Simulation summary

At the PET-MAD-S 1.6 (machine-learned potential) level, cubic BaTiO3 (Pm-3m) (+1% uniaxial strain along [110], other dimensions held) (remark: without LO-TO splitting) shows a highest Γ-point phonon frequency of 456 cm⁻¹. Measurements on unstrained BaTiO3 (P4mm) find a highest zone-centre phonon of 519 cm⁻¹ (polycrystal, Raman).
According to DFT (r2SCAN), NiAs-type AsTi (P63/mmc) (ε_biax = -0.8% in the (0001) plane) has an atomic volume of 17 Å³ per atom.
At the HSE06@PBE level, Ga2SbAs (P-4m2) (+3.38% shear strain between [100] and [001]) shows a theoretical lowest direct band-gap energy E_dir of 0.718 eV. In experiments on unstrained GaAs0.5Sb0.5 (alloy, F-43m), the band gap is 0.81 eV.
At the DFT-PBE level, a 2D slab of Se2Ti (lattice fixed to that of TiS2) shows an average nearest-neighbor distance ⟨d_NN⟩ of 2.541 angstrom, a distance between the outermost atomic planes of 3.211 angstrom and a Se-site bond length averaged over the 3 nearest neighbours of 2.541 angstrom.
According to PET-OMAD-S (machine-learned potential), AuLuSn (F-43m) (+1.6% strain along [001], no Poisson relaxation) has a strain energy E_s of 2.421 meV atom⁻¹ and a stress along the uniaxial loading direction (positive for tension) of 2.030 GPa.
According to PBE+D3(BJ), ordered HgS0.5Se0.5 (Cc) (remark: doubtful: it includes the strain energy of another functional's geometry) has a ΔE relative to the Pmc21 configuration of 2.062 meV atom⁻¹.
At the DFT-PBEsol level, a 2D slab of ReTe4W shows an enthalpy of formation of 0.0 eV/atom.
At the MACE-MPA-0+D3(BJ) (machine-learned potential) level, AlP (F-43m) (lattice fixed to that of AlAs) shows a v_L (polycrystal) of 7.622 km/s, a transverse sound velocity v_t of the polycrystalline aggregate of 4.603 km/s and a Debye temperature from elastic constants of 534.5 K. In the lab, unstrained AlP (F-43m) shows a Debye temperature of 687 K (300 K).
According to SevenNet-l3i5 (machine-learned potential), ScGa2AlO6 (R3) has an enthalpy of formation of -2.5 eV/atom.
According to DFT (r2SCAN), La4O9Y2 (C2/m) (pressure: 10 GPa) has a theoretical band gap of 4.2 eV.
According to PET-OMat-S (machine-learned potential), BaMnS3 (P63/mmc) has an atomic volume of 22 Å³ per atom.
At the LDA+SOC level, ordered Ga0.5In0.5N (P4/mmm) (lattice fixed to that of ScInN2) shows a density of states at the Fermi level of 0.201 states/eV per atom and a mean carrier speed at the Fermi energy of 2.849 10⁵ m/s.
According to PBE+D3(BJ), SeSnTe (P63mc) (remark: without LO-TO splitting) has a highest Γ-point phonon frequency of 165 cm⁻¹.
At the SevenNet-l3i5 (machine-learned potential) level, AsBr2NaSn2 (P-6m2) shows a VRH shear modulus G of 8.14 GPa, a VRH Young's modulus of 22.18 GPa, an elastic modulus C11 of 36.53 GPa, an elastic modulus C12 of 20.06 GPa, an elastic modulus C13 of 19.31 GPa and an elastic modulus C33 of 55.27 GPa.
At the GFN1-xTB (tight binding) level, Al3As2P (Imm2) shows a VRH shear modulus G of 31.85 GPa, a VRH Young's modulus of 82.71 GPa, a ν_VRH of 0.298, a H_V (empirical estimate) of 4.810 GPa, a v_L (polycrystal) of 5.734 km/s and a transverse sound velocity v_t of the polycrystalline aggregate of 3.075 km/s.
According to DFT-PBEsol, O2V (P21/c) has a net magnetic moment μ of 0.3 μB/atom.